{"compound": "Ba3BPO3", "space_group": "P6_3/mmc", "method": "GGA-PBEsol", "lowest optical phonon at the zone centre (negative if imaginary) [cm⁻¹]": 47.15, "mean electronic relative permittivity": 5.261, "long-wavelength refractive index (mean over directions)": 2.294}
{"compound": "strontium disilicide", "space_group": "P6/mmm", "method": "r²SCAN", "density of states within about 0.2 eV of the Fermi level [states/eV per atom]": 0.574, "mean Fermi velocity [10⁵ m/s]": 6.518}
{"compound": "Hf5ZrN6", "space_group": "P-3m1", "method": "DFT-LDA", "density of states within about 0.4 eV of the Fermi level [states/eV per atom]": 0.320}
{"compound": "fcc platinum", "method": "optB88-vdW", "bulk modulus [GPa]": 247, "measured": "bulk modulus = 273 GPa (300 K, Vinet fit, IXS)"}
{"compound": "ordered Hf0.25Ti0.75O2", "space_group": "C2/m", "system": "+3% strain along [010], no Poisson relaxation", "method": "GGA-PBE", "remark": "doubtful", "mean electron mass [electron masses]": 0.93}
{"compound": "SrCu2O3", "space_group": "Cmmm", "method": "r²SCAN", "lattice constant a [Å]": 3.932, "lattice constant b [Å]": 11.51, "lattice constant c [Å]": 3.514, "density [g/cm³]": 5.484, "mean distance to the nearest neighbour [Å]": 2.019, "shortest distance from Sr to its first shell of neighbours [Å]": 2.633, "measured": "a = 3.93 Å (290 K, powder X-ray diffraction, on the paper's own axes)"}
{"compound": "manganese orthotellurate", "space_group": "R-3", "system": "ε_biax = -2.25% in the (11-20) plane", "method": "mBJ", "remark": "not the ground state", "largest spin moment on one atom [μB]": 4.552}
{"compound": "double perovskite La2CrFeO6", "space_group": "R-3", "system": "-3% uniaxial strain along [0001], other dimensions held", "method": "GGA-PBE", "remark": "not the ground state", "uniaxial stress, positive in tension [GPa]": -1.669}
{"compound": "bismuth selenide", "system": "atomically thin sheet", "method": "HSE06@PBE", "computed smallest direct gap [eV]": 1.784}
{"compound": "wurtzite aluminum nitride", "space_group": "P6_3mc", "system": "-1.2% [0001] uniaxial strain", "method": "GGA-PBEsol", "mean transverse strain [%]": 0.260}
{"compound": "manganese sulfide", "space_group": "Cmc2_1", "system": "-1% [001] uniaxial strain", "method": "GGA-PBEsol", "volume [Å³ per atom]": 19.3, "measured": "unstrained MnS (F-43m): volume = 21.95 Å³/atom (diffraction)"}
{"compound": "NbRu", "space_group": "Cmmm", "method": "GGA-PBE", "remark": "doubtful: it includes the strain energy of another functional's geometry", "energy of formation [eV per atom]": -0.04}
{"compound": "Hf4CN3", "space_group": "Pmmm", "method": "GGA-PBE", "energy of formation [eV per atom]": -1.61}
{"compound": "In3AsSb2", "space_group": "Imm2", "system": "+0.75% uniaxial strain along [100]", "method": "GGA-PBE", "energy relative to the unstrained cell [meV/atom]": 0.323, "uniaxial stress, positive in tension [GPa]": 0.374}
{"compound": "ordered WS0.75Se1.25", "space_group": "Cm", "method": "PBE+D3(BJ)", "volume [Å³ per atom]": 19.0}
{"compound": "La4N2Se3", "space_group": "Pnnm", "method": "GGA-PBE", "volume [Å³ per atom]": 26.3}
{"compound": "SrAl2Se4", "space_group": "Cccm", "method": "GGA-PBEsol", "computed band gap [eV]": 2.99}
{"compound": "zinc-blende CdTe", "space_group": "F-43m", "system": "-1% biaxial strain in the (110) plane", "method": "B3LYP", "computed smallest direct gap [eV]": 1.899, "measured": "unstrained CdTe (F-43m): band gap = 1.56 eV (0 K)"}
{"compound": "ordered Ba0.5Sr0.5HfO3", "space_group": "Imm2", "system": "+1.12% [100]/[010] shear strain", "method": "r²SCAN", "mean distance to the nearest neighbour [Å]": 2.192, "shortest distance from Sr to its first shell of neighbours [Å]": 2.625, "longest distance from Sr to its first shell of neighbours [Å]": 2.735}
{"compound": "Mg2ZnO3", "space_group": "P3m1", "system": "ordered, space group P3m1, 17% unlike pairs", "method": "DFT-LDA", "energy of formation [eV per atom]": -2.57}
{"compound": "Si7C", "space_group": "P3m1", "system": "-1.6% [11-20] uniaxial strain", "method": "rev-vdW-DF2", "density of states at the Fermi level [states/eV per atom]": 0.070}
{"compound": "RbLuTi2O6", "space_group": "Amm2", "method": "GGA-PBE", "remark": "without LO-TO splitting", "top optical phonon [cm⁻¹]": 725}
{"compound": "MgSnO2", "space_group": "P4mm", "method": "r2SCAN+rVV10", "volume [Å³ per atom]": 17.3}
{"compound": "Y2TaNbO8", "space_group": "C2", "system": "-1.5% uniaxial strain along [010]", "method": "HSE06@PBE", "computed smallest direct gap [eV]": 5.920}
{"compound": "B2AsSb", "space_group": "R3m", "system": "-1% [0001] uniaxial strain", "method": "r²SCAN", "computed smallest direct gap [eV]": 1.613}
{"compound": "Na4CuO3", "space_group": "Cc", "method": "r2SCAN+D3(BJ)", "computed band gap [eV]": 0.94}
{"compound": "Ge7C", "space_group": "P-43m", "method": "GFN1-xTB (tight binding)", "remark": "without LO-TO splitting", "top optical phonon [cm⁻¹]": 311}
{"compound": "Mg2VO4", "space_group": "Fd-3m", "system": "treated as non-magnetic", "method": "r²SCAN", "volume [Å³ per atom]": 10.3}
{"compound": "ordered WS1.75Se0.25", "space_group": "Pm", "method": "DFT-LDA", "volume [Å³ per atom]": 17.3}
{"compound": "TaVN2", "space_group": "P4/mmm", "system": "at 2.5 GPa", "method": "PET-OMat-S (machine-learned potential)", "volume [Å³ per atom]": 9.9}
{"compound": "BO2N", "system": "atomically thin sheet, in-plane uniaxial ε = -1%, ⊥ shortest lattice translation", "method": "DFT-LDA", "remark": "doubtful", "electron affinity [eV]": 7.55}
{"compound": "fluorite-type lanthanum dihydride", "method": "r²SCAN", "density of states within about 0.2 eV of the Fermi level [states/eV per atom]": 0.301, "mean Fermi velocity [10⁵ m/s]": 5.376}